PbMg3Se2Te2 [Cm] by PBEsol → formation enthalpy -0.80 eV per atom
Pb8C5Ge3 [Pm], at 10 GPa by LDA → cell volume per atom 17.8 Å³/atom
InGa2AlS6 [Cm] by SevenNet-0 (machine-learned potential) (remark: doubtful: it relaxed to a cell whose proportions differ from the given one's by over 8%) → formation enthalpy -0.69 eV per atom
InGa2N3 [I-4m2] by PBE+D3 → calculated energy gap 0.75 eV
palladium disulfide (PdS2) [Pbca], -1% uniaxial strain along [001] by PBE+D3(BJ) (remark: doubtful) → density of electronic states g(E) within roughly 0.4 eV on either side of the Fermi level 0.219 states/eV per atom
GeTaCSn [P3m1] by MACE-MPA-0 (machine-learned potential) → cell volume per atom 18.6 Å³/atom
LuInSi2O7 [C2] by PBEsol → elastic Debye temperature θD 483.4 K
ZnB4Ge [Pmmm] by LDA → cell volume per atom 9.2 Å³/atom
CdPbSi2O7 [C2] by PBE0 → calculated minimum direct energy gap 3.527 eV
TaMo3As4 [P-6m2], +1% uniaxial strain along [0001] by PBE → lattice parameter a 6.723 Å, c 3.416 Å, density 9.542 g/cm³, avg. NN distance rNN 2.580 Å, smallest first-neighbour distance of tantalum 2.609 Å, longest Ta bond length in the first coordination shell 2.609 Å
CeMg [Pm-3m], +0.8% uniaxial strain along [001] by PW91 → Fermi velocity averaged over the Fermi surface 0.810 10⁵ m/s, strain-induced change in total energy 0.129 meV atom⁻¹, applied uniaxial stress (σ > 0 for tension) 0.163 GPa
RuIrCo [Imm2] by PBE → lattice parameter a 2.676 Å, lattice parameter b 3.696 Å, c 7.893 Å, density 14.98 g/cm³, avg. NN distance rNN 2.607 Å, smallest first-neighbour distance of cobalt 2.621 Å
SnGeO4 [P2_1/c], -0.5% biaxial strain in the (001) plane by PBE → longest Ge bond length in the first coordination shell 1.975 Å, relative change in the (001) interplanar spacing 0.357 %
SrCa2F6 [I4/mmm] by LDA (remark: without LO-TO splitting) → highest-frequency Γ mode without LO–TO splitting 434 cm^-1
zinc-blende ZnS by WC → calculated minimum direct energy gap 2.058 eV [measured: band gap 3.6 eV (sphalerite, at Γ)]
SnSb2Te4 [I-4m2] by LAK (remark: doubtful: it includes the strain energy of another functional's geometry) → formation enthalpy 0.04 eV per atom [measured: SnSb2Te4 (R-3m): formation enthalpy -143.6 kJ/mol (298 K, EMF measurements)]
GaB5N4P2 [Amm2] by PBE+D3(BJ) → cell volume per atom 12.0 Å³/atom
Pb3Ge2Sn [P3m1] by PET-OMAD-S (machine-learned potential) → formation enthalpy 0.24 eV per atom
In2Ga3As5 [C2] by r²SCAN+SOC → cell volume per atom 24.9 Å³/atom
AuAgZn2 [Fm-3m] by MACE-MPA-0 (machine-learned potential) → cell volume per atom 16.1 Å³/atom [measured: volume 15.60 Å³/atom (diffraction)]
Ga3B3N5As [P3m1], -2.4% biaxial strain in the (0001) plane, other dimensions held by PBE+D3(BJ) → calculated energy gap 0.00 eV
La2FeNiIn [Pbam] by PBE → lattice parameter a 7.574 Å, lattice parameter b 15.20 Å, c 4.077 Å
AlCNi3 [Pm-3m] by PBE → cell volume per atom 10.7 Å³/atom
CdIn2SiO6 [P4/mmm], at 8 GPa by PBE → lattice parameter a 3.874 Å, c 7.734 Å, density 6.670 g/cm³, avg. NN distance rNN 2.001 Å, smallest first-neighbour distance of oxygen 1.657 Å, longest O bond length in the first coordination shell 1.937 Å